Simulation summary

crystal & symmetry & case & theory & remark & result & measured \\
\hline
Rb$_{2}$P$_{3}$ & No. 69 & - & DFT (LDA) & - & calculated max. energy gap near E$_{F}$ 0.481 eV; calculated E$_{gap}$ (HOMO-LUMO) 0.481 eV & - \\
K$_{2}$AuSb & No. 63 & Mg incorporated on the Au sublattice, 1 in 8 & DFT-PBEsol & - & calculated max. energy gap near E$_{F}$ 0.765 eV; calculated E$_{gap}$ (HOMO-LUMO) 0.000 eV & - \\
Te$_{4}$O$_{9}$ & No. 148 & Pb incorporated on the Te sublattice (6-fold site), 1 in 8 & LAK & - & calculated max. energy gap near E$_{F}$ 1.898 eV; calculated E$_{gap}$ (HOMO-LUMO) 0.119 eV & - \\
BaSrSi & No. 216 & - & DFT-HSE06 & - & calculated max. energy gap near E$_{F}$ 0.536 eV; calculated E$_{gap}$ (HOMO-LUMO) 0.536 eV & - \\
orthorhombic SiSe$_{2}$ & - & - & r²SCAN+rVV10 & - & calculated max. energy gap near E$_{F}$ 2.028 eV; calculated E$_{gap}$ (HOMO-LUMO) 2.028 eV & SiSe2 (phase not stated): band gap = 2.4 eV \\
β-V$_{2}$O$_{5}$ & No. 11 & Br incorporated on the O sublattice (site 5 of 5), 1 in 20 & HSE06+D3(BJ) & - & calculated max. energy gap near E$_{F}$ 1.342 eV; calculated E$_{gap}$ (HOMO-LUMO) 0.000 eV; cell spin magnetic moment 1 μ_B; maximum local spin moment 0.287 μ_B & undoped V2O5 (orthorhombic layered (Pmmn)): optical gap = 2.3 eV (single crystal, 300 K, transmission EELS) \\
MgAg$_{2}$SiSe$_{4}$ & No. 121 & Cu incorporated on the Ag sublattice, 25% Cu & r²SCAN50 & - & calculated max. energy gap near E$_{F}$ 4.404 eV; calculated E$_{gap}$ (HOMO-LUMO) 4.404 eV & - \\
CaV2O6 & C2/m & Cr substituting for V, 1 in 6 & r²SCAN0 & doubtful & calculated max. energy gap near E$_{F}$ 4.428 eV & - \\